Calculated properties

At the HSE06 level, Cd substituting for Zn in ZnSnAsSb (I212121) (1 in 10) (remark: doubtful: the cell isn't fully relaxed) shows a calculated widest gap in the density of states around E$_F$ of 0.317 eV and a calculated energy gap between occupied and unoccupied states of 0.317 eV.
At the SOGGA level, the neutral P self-interstitial in LiSrP (P6$_3$/mmc) (24-atom cell) shows a calculated widest gap in the density of states around E$_F$ of 0.785 eV and a calculated energy gap between occupied and unoccupied states of 0.000 eV.
At the r²SCAN level, a Bi substitutional on Y in fergusonite YTaO$_4$ (C2/c) (1 in 8) shows a calculated widest gap in the density of states around E$_F$ of 4.218 eV and a calculated energy gap between occupied and unoccupied states of 4.218 eV. Measurements on undoped YTaO4 (C2/c) find an optical gap of 5.0 eV (single crystal, absorption edge from Tauc plots of polarized transmittance).
At the DD-r2SCANH level, Ge substituting for P in Zn4P6N12O (I-43m) (1 in 12) shows a calculated widest gap in the density of states around E$_F$ of 4.398 eV, a calculated energy gap between occupied and unoccupied states of 0.000 eV, a total magnetic moment per cell of 1 Bohr magnetons and a maximum atom-resolved spin moment of 0.106 Bohr magnetons.
According to r2SCAN50, a neutral missing O atom (site 7 of 8) in NiTeO$_2$ (P1) (32-atom cell) has a calculated widest gap in the density of states around E$_F$ of 3.667 eV, a calculated energy gap between occupied and unoccupied states of 3.667 eV, a total magnetic moment per cell of 0.000 Bohr magnetons and a maximum atom-resolved spin moment of 1.767 Bohr magnetons.
At the r2SCAN+rVV10 level, a Lu substitutional on Y in orthorhombic LaYO$_3$ (1 in 8) shows a calculated widest gap in the density of states around E$_F$ of 4.879 eV and a calculated energy gap between occupied and unoccupied states of 4.879 eV.
At the PBEsol level, beta-KSiH$_3$ shows a calculated widest gap in the density of states around E$_F$ of 2.229 eV and a calculated energy gap between occupied and unoccupied states of 2.229 eV.
According to HSE06, a neutral missing Y atom in Y$_3$CoAlS$_7$ (P6$_3$) (24-atom cell) (remark: doubtful: the moment doesn't fit the electron count, so bands are partly filled on this k-mesh) has a calculated widest gap in the density of states around E$_F$ of 1.673 eV, a calculated energy gap between occupied and unoccupied states of 0.000 eV, a total magnetic moment per cell of 0.500 Bohr magnetons and a maximum atom-resolved spin moment of 0.174 Bohr magnetons.